First-principles data

Crystal  Space group  System  Functional  Result  experiment
LiCa₂AlO₄  I4̄2m, tetragonal  -  DD-r2SCANH  calculated bandgap 6.76 eV  -
Rb₂Li₂GeO₄  C2/m, monoclinic  -  DFT (PBEsol)  bulk modulus B 72 GPa  -
SiSe2  I-42d  -  DFT (PBEsol)  average volume per atom 25.4 Å^3/atom  SiSe2 (Ibam): volume = 28.28 Å³/atom (diffraction)
HfMo₂N  Cmmm, orthorhombic  -  HSE06 hybrid DFT  lowest optical phonon frequency at Γ (imaginary shown as negative) 99.45 cm^-1  -
Hf₂VRh₉  P3̄m1, trigonal  -  r2SCAN meta-GGA  average volume per atom 14.5 Å^3/atom  -
ordered In₀.₂Al₀.₈P₀.₂As₀.₈  R3m, rhombohedral  uniaxial [0001] strain of -0.75%  HISS  calculated bandgap 1.75 eV  -
Ba₂CaZn₃O₃S₃  R3, rhombohedral  -  LC-ωPBE  bulk modulus B 68 GPa  -
TiAuCuZn  F4̄3m, cubic  -  DFT (PBEsol)  elastic constant C44 84.14 GPa; unscreened plasma energy averaged over polarisation directions 3.629 eV; ρ_0λ averaged over transport directions 15.95 10⁻¹⁶ Ω m²; Poisson's ratio (Hill) 0.399  -